Computed values

| Crystal | Space group | Case | observed | Theory | Remark | net magnetization [μB/atom] |
|---|---|---|---|---|---|---|
| PtRhCo2 | P3m1 | in the unit cell of Ru2RhPt | - | DFT-PBE | - | 1.11 |
| MnCdSe2 | Cm | uniaxial strain ∥ [001]: +2.25% | - | DFT (LDA) | - | 0.00 |
| FeSi-type MnSi | - | - | saturation moment per atom 0.2 μB (magnetization measurement) | r²SCAN+rVV10 | - | 1.00 |
| Mn2LiNaS4 | Pm | -4.5% isotropic strain within the (001) plane | - | DFT-PBE | - | 1.00 |
| VMnNi4O8 | Imm2 | - | - | PBE+U | - | 0.29 |
| CoNiCu2 | P3m1 | - | - | DFT-r2SCAN | - | 0.57 |
| VTe2 | - | nanosheet, uniaxial strain of +2.25% in the sheet plane, transverse to the shortest primitive vector | - | DFT-PBE | - | 0.33 |
| BiFeSrPbO6 | F-43m | at a pressure of 9 GPa | - | DFT-PBE | not the ground state | 0.29 |
| VNbS4 | - | sheet, +2% uniaxial strain along a shortest lattice vector, other dimensions held | - | WC | - | 0.25 |
| L10 PdCo | - | - | PdCo (phase not stated): saturation moment per atom 1.16 μB | WC | - | 1.11 |
| Mn3KRb2F9 | P63/mmc | - | - | PBE+U | - | 0.00 |
| NiCdCl4 | C2/m | uniaxial strain ∥ [010]: -1.2% | - | r²SCAN+rVV10 | - | 0.33 |
| Nb4VN5 | I4/mmm | - | - | optB86b-vdW | - | 0.10 |
| PtMnGe | P42/mmc | - | PtMnGe (P-62c): saturation moment per atom 1.1 μB (powder, 1.8 K, SQUID magnetometry) | DFT-r2SCAN | - | 1.46 |
| Mn2Rh2SbBi3 | Pm | - | - | RPBE | - | 0.00 |
| Al2Fe3O6 | Pnnm | - | - | PBE+U | - | 0.00 |
| CrMoTe6 | Fm-3m | - | - | DFT-PBE | - | 0.25 |
| Fe2GeSi | P-6m2 | +3% isotropic strain within the (0001) plane | unstrained FeSi0.5Ge0.5 (alloy, cubic FeSi type, P213): saturation moment per atom 0.1 μB (polycrystal, 5 K, spontaneous moment, SQUID magnetometry) | AM05 | - | 0.52 |
| VCoHfSi2 | I-4m2 | in the unit cell of HfCoNiSi2 | - | DFT (LDA) | - | 0.25 |
| AlCoPtRu2 | I4mm | - | - | DFT-r2SCAN | - | 0.71 |
| GaFe | Pm-3m | - | - | DFT-r2SCAN | - | 1.12 |
| Mn5Nb5Si6 | P31m | at a pressure of 6 GPa | - | DFT-PBE | - | 0.51 |
| SrMn2As2 | P-3m1 | +1.6% biaxial strain in the (0001) plane | - | BLYP | - | 0.00 |
| IrAg3N | Pm-3m | - | - | DFT (LDA) | doubtful | 0.00 |
| FeSi | P213 | in the unit cell of RuSi | unstrained FeSi (phase not stated): saturation moment per atom 0.1 μB (5 K, disordered alloy, per Fe atom, magnetisation measurements) | DFT-PBE | - | 0.53 |
| B2 MnNi | - | at a pressure of 10 GPa | - | rSCAN | - | 2.29 |
| Ti2NbHfO8 | Cmm2 | uniaxial strain ∥ [100]: +2% | - | DFT-PBEsol | - | 0.06 |
| Fe3SO6 | R3 | at a pressure of 5 GPa | - | DFT-r2SCAN | - | 0.40 |
| PtMnTe2 | Pmma | uniaxial strain ∥ [100]: -1% | - | vdW-DF-cx | - | 0.79 |
| Pt3CoFe4 | I4/mmm | +1.2% isotropic strain within the (001) plane | - | DFT (LDA) | - | 1.70 |
| VO2 | Imma | magnetic moments reversed on every other (010) plane | - | DFT-PBEsol | - | 0.00 |
| Ni3Fe | R-3m | +3% biaxial strain in the (0001) plane | unstrained Ni3Fe (Cu3Au type, Pm-3m): saturation moment per atom 1.2 μB (ordered, approximate) | DFT-PBE | - | 1.14 |